Computed values

At the DFT-PBEsol level, Zr₃O (space group #182) (P = 15 GPa) shows an electronic density of states near the Fermi level (within about 0.2 eV) of 0.609 states/eV per atom.

According to LDA (VWN), krypton (Kr) (space group #194) (remark: doubtful) has a directional harmonic mean hole mass ⟨1/mh*⟩⁻¹ of 2.990 m₀.

According to DFT-r2SCAN, Sc₄CSeS₂ (space group #67) has an electronic density of states near the Fermi level (within about 0.4 eV) of 0.359 states/eV per atom and an energy per atom referenced to the I4/mmm atomic arrangement of 12.89 meV/atom.

At the DFT-PBEsol level, Y2SiO5 (space group Pnma) shows a computed electronic band gap of 4.5 eV. Experimentally, Y2SiO5 (C2/c) has an optical gap of 6.69 eV (8 K).

At the DFT-PBEsol level, CaFeNiSi₂ (space group #119) (remark: without LO-TO splitting) shows a highest optical phonon frequency at Γ of 400 1/cm.

According to DFT-r2SCAN, CrCo (space group #62) (P = 20 GPa) has a longest center-to-vertex distance in the Cr coordination polyhedron of 2.467 Å and a volume strain εV of -5.926 %.

According to MACE-MPA-0 (machine-learned potential), AgGa₆Sn (space group #65) (P4/mmm-ordered) has a mean atomic volume of 20 A^3/atom.

At the DFT-HSE06 level, Zr₈Cu₂FeNi (space group #89) ([001], [110] shear strain component = +5.4%) shows a computed electronic band gap of 0.0 eV.

At the DFT-r2SCAN level, NiAu (space group #166) (remark: doubtful) shows a crystal density of 14.83 g/cm3, a cell length a of 2.788 Å and an average of the 12 shortest interatomic distances from the Ni site of 2.728 Å.

At the PET-OMat-S (machine-learned potential) level, Co₃Zn₂Pb (space group #164) (remark: without LO-TO splitting) shows a highest optical phonon frequency at Γ of 226 1/cm.

At the MACE-MPA-0 (machine-learned potential) level, Ru₂PtCu₄Al₃ (space group #156) shows a mean atomic volume of 15 A^3/atom.

At the GW (G₀W₀@HSE06) level, C₈H₆F₃NO (space group #2) shows a computed electronic band gap of 6.5 eV.

According to DFT-r2SCAN, LuGaB₂O₆ (space group #148) (biaxial ε∥ = +3%, (0001) plane) has an effective mass of electrons of 0.56 m₀.

At the r2SCAN+rVV10 level, CaYB₂S₆ (space group #148) shows an electronic density of states near the Fermi level (within about 0.2 eV) of 0.701 states/eV per atom.

According to PET-OMat-S (machine-learned potential), Pd₃Au₂In₂ (space group #12) has a compression modulus of 123 GPa.

According to DFT (LDA), CsCl-type strontium oxide has a mean atomic volume of 14 A^3/atom. In the lab, SrO (Fm-3m) shows a volume of 17.01 Å³/atom (diffraction).

According to DFT-r2SCAN, β-copper gallium oxide (uniaxial strain ∥ [001]: -2.4%) has a threshold energy for strong absorption (10 per micrometer) of 2.364 eV, a R at 589 nm of 16.03 %, a RI at 589 nm of 2.248, an imaginary part of the refractive index at 589 nm of 0.399, a RI at 193 nm of 1.915 and an imaginary part of the refractive index at 193 nm of 0.699.

According to DFT-HSE06, TlInF₂ (space group #38) has a computed lowest direct band-gap energy E_dir of 2.311 eV.

At the N12 level, AgCu₂SbS₄ (space group #121) shows a ΔHf of -0.2 eV/atom.

According to DFT-r2SCAN, Hg₅ZnSe₅Te (space group #143) (biaxial ε∥ = +2%, (0001) plane) has a cell length a of 7.690 Å, a lattice parameter c of 7.036 Å, a crystal density of 7.332 g/cm3, an average nearest-neighbor distance of 2.628 Å, a distance from zinc to the closest atom in its first coordination shell of 2.489 Å and a longest center-to-vertex distance in the Zn coordination polyhedron of 2.510 Å.

At the MS0 level, Co₆Al (space group #148) (P = 6 GPa) shows a magnetic moment of 1.5 μ_B/atom.

At the DFT-PBEsol level, HfSn₃S₇Se (space group #160) (remark: doubtful) shows a directional harmonic mean hole mass ⟨1/mh*⟩⁻¹ of 0.836 m₀.

At the DFT-PBEsol level, LaPdInGa₂ (space group #44) shows a ΔHf of -0.7 eV/atom.

According to DD-r2SCANH, dolomite CaMgC₂O₆ has a computed lowest direct band-gap energy E_dir of 10.30 eV.

According to rVV10, C₁₄H₈O₂ (space group #14) has a computed electronic band gap of 2.6 eV.

At the SevenNet-l3i5 (machine-learned potential) level, Ru₃Cu₂ (space group #166) shows a ΔHf of 0.3 eV/atom.

At the ωB97X level, Cu₃AgZn₂Si₂Te₈ (space group #5) (biaxial ε∥ = +0.5%, (010) plane) shows a computed lowest direct band-gap energy E_dir of 5.154 eV and a median optical excitation energy of 9.074 eV.

At the SCAN+rVV10 level, PbCd₂ZnSe₄ (space group #8) shows a directional harmonic mean hole mass ⟨1/mh*⟩⁻¹ of 0.465 m₀.

At the DFT-r2SCAN level, TiNb₃Co₂Si₄ (space group #5) shows an average of the 15 shortest interatomic distances from the Ti site of 2.900 Å.

At the v2-sregTM level, CdCoOS (space group P4/nmm) shows a R at 589 nm of 28.61 %, a RI at 589 nm of 2.166, an imaginary part of the refractive index at 589 nm of 1.454, a RI at 193 nm of 1.767 and an imaginary part of the refractive index at 193 nm of 1.245.

At the r2SCAN+rVV10 level, Pd₄Cd₃Al (space group #139) shows an electronic density of states near the Fermi level (within about 0.2 eV) of 0.354 states/eV per atom.

According to DFT-PBEsol, Cd₆HgS₃Te₄ (space group #160) has a ΔHf of -0.4 eV/atom.